beta-K₂CO₃, boron atom occupying a carbon lattice site (B_C), dopant: B, 25% by DFT-r2SCAN → a-axis length 5.613 Å, length of lattice vector b 10.11 Å, cell parameter along the c axis 6.754 Å, avg. dopant–NN distance (3 neighbors) 1.358 Å, per-atom volume change ΔV/V0 1.129 %
CuAu-ordered In₀.₅Ga₀.₅Sb (No. 115) by DFT-PBEsol → a-axis length 4.459 Å, cell parameter along the c axis 6.349 Å, density ρ 5.631 g/cm³, mean nearest-neighbour distance 2.707 Å, mean Ga–neighbor distance (4 nearest neighbors) 2.675 Å
ordered AlP₀.₅As₀.₅ (No. 115) by DFT-PBEsol → a-axis length 3.944 Å, cell parameter along the c axis 16.71 Å
HfTiTe4 (P-3m1) by PBE+D3(BJ) → a-axis length 3.782 Å, cell parameter along the c axis 12.89 Å
Mg₂C₂O₃Se₃ (No. 5), phosphorus atom occupying an oxygen lattice site (P_O) (3-fold site), on 1 of 9 sublattice sites by DFT-PBE → a-axis length 8.818 Å, length of lattice vector b 7.709 Å, cell parameter along the c axis 6.407 Å, average nearest-neighbor distance at the doped site 1.696 Å, per-atom volume change ΔV/V0 5.420 %
zinc-blende GaSb (F-43m) by DFT-PBEsol → a-axis length 6.114 Å, density ρ 5.564 g/cm³, mean nearest-neighbour distance 2.648 Å, mean Ga–neighbor distance (4 nearest neighbors) 2.648 Å; vs observed: a = 6.094 Å (300 K), density 5.61 g/cm³ (300 K)
ordered Rh₂Sb₀.₅As₀.₅ (No. 166), phosphorus atom occupying an arsenic lattice site (P_As), dopant: P, 14.3% by DFT-PBEsol → a-axis length 4.109 Å, cell parameter along the c axis 20.15 Å, avg. dopant–NN distance (8 neighbors) 2.409 Å, per-atom volume change ΔV/V0 -0.631 %
orthorhombic RuB₂ by DFT-r2SCAN → a-axis length 2.869 Å, length of lattice vector b 4.647 Å, cell parameter along the c axis 4.040 Å, density ρ 7.565 g/cm³, mean nearest-neighbour distance 1.932 Å, separation of the closest pair of atoms 1.820 Å; vs observed: a = 2.865, b = 4.645, c = 4.045 Å (diffraction, on the paper's own axes), density 7.567 g/cm³ (X-ray)